Crystal & Symmetry & System & Method & Remark & Result & expt. \\
\hline
10H-CSi & No. 156 & ε_[0001] = -1%, uniaxial & SevenNet-0 (machine-learned potential) & - & volume 10.4 Å³ per atom & unstrained CSi (P3m1): volume = 10.34 Å³/atom (diffraction) \\
CSi7 & No. 215 & - & PET-OMat-S (machine-learned potential) & - & volume 17.5 Å³ per atom & - \\
Hf2NiRu & No. 123 & - & PBEsol & - & lattice constant a 3.166 Å; lattice constant c 6.371 Å; density 13.43 g/cm³; mean distance to the nearest neighbour 2.740 Å & - \\
cubic Laves phase LuAl2 & Fd-3m & on the lattice of ScAl2 & r²SCAN & - & Poisson's ratio (Hill average) 0.204; longitudinal speed of sound in a polycrystal 5.664 km/s; transverse speed of sound in a polycrystal 3.453 km/s; elastic Debye temperature 433.3 K & unstrained LuAl2 (Fd-3m): Debye temperature = 384 K (calorimetric, low-temperature heat capacity) \\
BeNi & Pm-3m & +1.6% biaxial strain in the (001) plane, other dimensions held & PBEsol & - & density of states within about 0.2 eV of the Fermi level 0.480 states/eV per atom; mean Fermi velocity 4.623 10⁵ m/s; energy relative to the unstrained cell 5.094 meV/atom; mean in-plane stress, positive in tension 6.136 GPa & - \\
Ba2O6SnTi & No. 123 & Pmmm initial structure & rSCAN & doubtful: it includes the strain energy of another functional's geometry & energy of formation -2.94 eV per atom & - \\
Al6PAs3Sb2 & Pmm2 & +1.2% uniaxial strain along [010] & MACE-MPA-0+D3(BJ) (machine-learned potential) & - & volume 24.2 Å³ per atom & - \\
Nb & - & biaxial ε_∥ = +1.5%, (001) plane & r²SCAN+SOC & - & density of states within about 0.2 eV of the Fermi level 1.468 states/eV per atom; mean Fermi velocity 5.630 10⁵ m/s; energy relative to the unstrained cell 5.100 meV/atom; mean in-plane stress, positive in tension 2.794 GPa & - \\